Calculated properties

When L12 ScIr$_3$ [Pm$\bar{3}$m] is calculated with DFT-PBE, the Poisson's ratio (Hill average) is 0.292, the longitudinal speed of sound in a polycrystal is 4.886 km/s, the transverse speed of sound in a polycrystal is 2.648 km/s and the elastic Debye temperature is 354.4 K.
We ran MACE-MPA-0 (machine-learned potential) on orthorhombic Hf$_2$ZrSiO$_8$ [Cmmm] and found that its formation energy is -3.3 eV/atom.
We ran HSE06@PBE on HfZrS3Se [P3m1] and found that its calculated smallest direct gap is 2.290 eV.
We ran DFT-PBEsol on cubic perovskite calcium zirconate (remark: without LO-TO splitting) and found that its highest zone-center phonon frequency is 612 cm-1.
When orthorhombic MoAg [Cmmm] is calculated with PET-OMat-S (machine-learned potential) (remark: doubtful: it relaxed to a cell whose proportions differ from the given one's by over 8%), the lowest optical phonon at the zone centre (negative if imaginary) is 116.7 cm⁻¹.
We ran HSEsol on a sheet of ScTeCl (uniaxial Δa/a$_0$ = +1%, with a the shortest lattice vector) and found that its electron affinity is 4.7 eV.
When cubic YCd$_3$ [Fm$\bar{3}$m] (at a pressure of 4 GPa) is calculated with DFT (r2SCAN) (remark: without LO-TO splitting), the highest zone-center phonon frequency is 174 cm-1.
When tetragonal SrPbZr$_2$O$_6$ [I$\bar{4}$2m] (under uniaxial strain of +3% in the [100] direction) is calculated with DFT-PBEsol (remark: doubtful), the hole mass (harmonic mean over directions) is 1.624 m_e.
We ran rigid-ion Morse (force field) on trigonal CoZn$_5$O$_6$ [P3m1] ((0001) plane strained biaxially by +1%) and found that its energy relative to the unstrained cell is 1.251 meV/atom and its mean in-plane stress, positive in tension is 1.677 GPa.
We ran PBE0@PBE on rock-salt sodium bromide [Fm$\bar{3}$m] (under uniaxial strain of +2% in the [001] direction) and found that its calculated smallest direct gap is 5.913 eV. Experiment gives unstrained NaBr (Fm-3m) a band gap of 7.1 eV.
We ran vdW-DF on monoclinic scandium niobate [P2$_1$/c] and found that its mean electron effective mass is 0.80 m_e.
When rhombohedral InAlSe$_3$ [R$\bar{3}$] is calculated with WC, the formation energy is -0.7 eV/atom.
When hexagonal GaBN$_2$ [P$\bar{6}$m2] is calculated with r2SCAN+rVV10 (remark: doubtful), the hole mass (harmonic mean over directions) is 0.508 m_e.
We ran Stillinger-Weber (force field) on tetragonal CdZnSe$_2$ [P$\bar{4}$m2] and found that its bulk modulus is 59 GPa.
We ran DFT (LDA) on monoclinic SnSSe [P2/m] and found that its volume is 23 Å³/atom.
We ran PET-OMat-S (machine-learned potential) on a sheet of ZrSnSe4 (+1.2% biaxial strain in its plane) (remark: without LO-TO splitting) and found that its highest zone-center phonon frequency is 241 cm-1.
We ran r2SCAN+D3(BJ) on tetragonal ThPt$_2$Ge$_2$ [P4/nmm] ((001) plane strained biaxially by +2%) (remark: doubtful) and found that its energy relative to the unstrained cell is 7.864 meV/atom.
We ran DFT-PBEsol on monoclinic CuZr [Cm] and found that its shortest distance from Zr to its first shell of neighbours is 2.678 Å and its longest distance from Zr to its first shell of neighbours is 3.323 Å.
When monoclinic PdNi$_3$GeSi$_3$ [Pm] is calculated with DFT-PBEsol, the density of states within about 0.2 eV of the Fermi level is 0.265 states/eV per atom.
When hexagonal Hf$_6$BSnSi [P$\bar{6}$] is calculated with DFT-PBEsol, the volume is 18 Å³/atom.
When ZrCr2N3 [I4/mmm] is calculated with PET-OMat-S (machine-learned potential) (remark: not the ground state), the shear modulus (Hill average) is 95.34 GPa, the Young's modulus (Hill average) is 241.3 GPa, the elastic constant C11 is 319.5 GPa, the elastic constant C12 is 102.8 GPa, the elastic constant C13 is 73.58 GPa and the elastic constant C33 is 408.3 GPa.
We ran WC on trigonal Li$_2$AgHF$_2$ [P$\bar{3}$m1] ((0001) plane strained biaxially by +1.5%) and found that its energy relative to the unstrained cell is 1.591 meV/atom and its mean in-plane stress, positive in tension is 1.600 GPa.
When rhombohedral InSc$_2$AlO$_6$ [R3] ((0001) in-plane biaxial strain of +1.5%, no out-of-plane cell relaxation) is calculated with DFT-PBEsol, the hole mass (harmonic mean over directions) is 1.180 m_e and the mean in-plane stress, positive in tension is 6.809 GPa.
We ran PET-OMAD-S (machine-learned potential) on HfZr2NbSi4 [Pmmm] and found that its volume is 17 Å³/atom.
When AuCu3-type YIn$_3$ [Pm$\bar{3}$m] is calculated with DFT (r2SCAN), the volume is 25 Å³/atom. In experiments on YIn3 (Pm-3m), the volume is 24.33 Å³/atom (diffraction).
When rock-salt cesium fluoride is calculated with PET-OMAD-S (machine-learned potential), the volume is 26 Å³/atom. When it is measured, the volume is 27.11 Å³/atom (diffraction).
We ran PBE+U on zinc oxide (under uniaxial strain of -2% in the [1$\bar{1}$00] direction) and found that its mean electron effective mass is 0.21 m_e. In the lab, unstrained ZnO (hexagonal (C6v), P63mc) shows an electron mass of 0.28 m_e (single crystal).
We ran PBE+D3(BJ) on trigonal WReSSe$_3$ [P3m1] (at a pressure of 1 GPa) and found that its change in volume is -2.331 %.
When Nb2O5 [Cmmm] (+0.8% uniaxial strain along [100]) is calculated with DFT-PBE, the energy relative to the unstrained cell is 0.612 meV/atom and the uniaxial stress, positive in tension is 1.730 GPa.
When cubic Cd$_3$ZnS$_4$ [P$\bar{4}$3m] (at a pressure of 6 GPa) is calculated with Stillinger-Weber (force field), the volume is 22 Å³/atom.
We ran DFT-PBE on Sc2AlN3 [I4/mmm] (+3% uniaxial strain along [110], other dimensions held) and found that its calculated band gap is 0.3 eV.
We ran HSE06@PBE on a sheet of Mo2SeS3 (+1.6% uniaxial strain along a shortest lattice vector, other dimensions held) and found that its calculated smallest direct gap is 2.144 eV.